First-principles data

Zn2AgGa (P4/mmm) by DFT (PBEsol) -> enthalpy of formation 0.01 eV per atom
BaScAuTe3 (P21/m) by r2SCAN meta-GGA -> enthalpy of formation -1.33 eV per atom
Hg2OTe (I-42d) by TM -> enthalpy of formation -0.13 eV per atom
KAgSnF6 (P312) by r2SCAN meta-GGA -> enthalpy of formation -2.51 eV per atom
Sc3Ru2Pt (P4/mmm) by SevenNet-0 (machine-learned potential) -> enthalpy of formation -0.89 eV per atom
Rb3NaLiI5 (Imm2) by r2SCAN meta-GGA -> enthalpy of formation -1.70 eV per atom
Ga8P4As3Sb (P3m1) by PET-MAD-S 1.6+D3(BJ) (machine-learned potential) -> enthalpy of formation -0.41 eV per atom
Sc2Se3 (R-3c) by r2SCAN meta-GGA -> enthalpy of formation -1.93 eV per atom
LiMgPtBi (F-43m) by HSE06 hybrid DFT -> enthalpy of formation -0.58 eV per atom
PdRhIn2 (P4/mmm) by DFT (PBEsol) -> enthalpy of formation -0.47 eV per atom
Ag2Pt5 (I4/mmm) by r²SCAN+SOC -> enthalpy of formation 0.00 eV per atom
AlTe (F-43m) by PET-OMat-S (machine-learned potential) (remark: doubtful: it includes the strain energy of another functional's geometry) -> enthalpy of formation 0.04 eV per atom
Y3Pt2CuAl3 (P-62m) by DFT-LDA (remark: doubtful: it includes the strain energy of another functional's geometry) -> enthalpy of formation -0.92 eV per atom
Hf3C (Immm) by MS1 -> enthalpy of formation -0.43 eV per atom
CsRbCdMg2O4 (Cm) by AM05 (remark: doubtful: it includes the strain energy of another functional's geometry) -> enthalpy of formation -1.66 eV per atom
BeZnTe2 (I-42d) by HSE06 hybrid DFT -> enthalpy of formation -0.55 eV per atom
Nb2AuC (R3m) by PET-OMAD-S (machine-learned potential) -> enthalpy of formation -0.49 eV per atom
Ta2Mn2Ir3Rh (Fmmm) by PET-OMat-S (machine-learned potential) -> enthalpy of formation -0.51 eV per atom
TaMoCoPt (Pmmm) by DFT (PBEsol) -> enthalpy of formation -0.32 eV per atom
GeSi11 (Pmm2) by DFT (PBEsol) -> enthalpy of formation 0.01 eV per atom
MgZr2Ir3 (P4/mmm) by r2SCAN meta-GGA -> enthalpy of formation -0.82 eV per atom
MgAg2Cu (I4/mmm) by vdW-DF3-opt1 -> enthalpy of formation -0.10 eV per atom
K3Lu3Se2S4 (C2/m) by r²SCAN+D3(BJ) -> enthalpy of formation -2.12 eV per atom
BiSCl (P3m1) by rVV10 -> enthalpy of formation -0.81 eV per atom; vs experimental value: BiSCl (Pnma): formation enthalpy -207.5 kJ/mol, or -0.7169 eV/atom (powder, 298 K, decomposition pressure measurements)